First-principles data

Task: estimate the vdW-DF-cx result for NiCrF₆ [R-3].
Answer: largest local spin magnetic moment μ_spin 1.905 Bohr magnetons

Q: What does PET-OMat-S (machine-learned potential) give for Ga₅RuU [P4/mmm] (uniaxial [001] strain of +2.4%)?
A: The strain energy is 3.035 meV per atom and the uniaxial normal stress (compression negative) is 2.214 GPa.

Task: estimate the GGA-PBEsol result for BiNaCl₆ [R-3m].
Answer: ΔEf -0.77 eV atom⁻¹

Q: What does AM05 give for gallium tantalate [P1] (remark: doubtful: it includes the strain energy of another functional's geometry)?
A: The ΔEf is -2.43 eV atom⁻¹.

Task: estimate the HSE06+D3(BJ) result for W2VSe4Te2 [P3m1] (-3% biaxial strain in the (0001) plane, other dimensions held).
Answer: DOS near EF (about ±0.2 eV) 0.106 states/eV per atom, spin polarisation of the electronic states near the Fermi level -66.85 % and largest local spin magnetic moment μ_spin 1.375 Bohr magnetons

Q: What does PET-MAD-S 1.6 (machine-learned potential) give for GaNiW₆ [Pm-3] (under biaxial strain of +1.2% in the (110) plane)?
A: The strain energy is 5.271 meV per atom and the average of the two in-plane principal stresses (tension taken as positive) is 4.666 GPa.

Q: What does r²SCAN give for Bi₂Sc₆SbTe₃ [C2/m] (ε_biax = -4.5% in the (001) plane, all other strains zero)?
A: The DOS near EF (about ±0.4 eV) is 0.487 states/eV per atom, the strain energy is 53.40 meV per atom and the average of the two in-plane principal stresses (tension taken as positive) is -8.039 GPa.

Q: What does r²SCAN give for CuNiCo₄ [P3m1]?
A: The ΔEf is 0.04 eV atom⁻¹.

In experiments on C5H3I2N (Fmm2), the volume is 16.30 Å³/atom (148 K, diffraction).
Task: estimate the optB88-vdW result for C₅H₃I₂N [Fmm2].
Answer: cell volume per atom 15.9 Å³ per atom

Q: What does r2SCAN+rVV10 give for C₄H₁₆Cl₆N₂Pt [Immm] (uniaxial [100] strain of -0.8%) (remark: doubtful)?
A: The CBM effective mass is 1.57 m_e.

Q: What does HISS give for diyttrium carbide [R-3m]?
A: The Debye temperature from elastic wave velocities is 359.0 K.

Experimentally, AgGaS2 (I-42d) has a band gap of 2.64 eV (300 K, direct, absorption).
Q: What does r2SCAN0 give for silver thiogallate [P-4m2]?
A: The theoretical Eg^dir is 2.863 eV.

Task: estimate the r²SCAN result for CrMo₅ [C2/m] (uniaxial [010] strain of +0.5%).
Answer: DOS near EF (about ±0.2 eV) 0.581 states/eV per atom, strain energy 0.438 meV per atom and uniaxial normal stress (compression negative) 2.041 GPa

Task: estimate the MACE-MPA-0 (machine-learned potential) result for Hg₃BeS₂Te₂ [R3m] (remark: without LO-TO splitting).
Answer: ω_max(Γ) 499 cm⁻¹

Q: What does r²SCAN give for Sr2Pd2Al [Fdd2] (+2% biaxial strain in the (001) plane, other dimensions held)?
A: The DOS near EF (about ±0.2 eV) is 0.517 states/eV per atom, the strain energy is 7.478 meV per atom and the average of the two in-plane principal stresses (tension taken as positive) is 2.412 GPa.

Task: estimate the r²SCAN result for Zn₄LiBa₅ [P4/mmm].
Answer: bulk modulus B0 18 GPa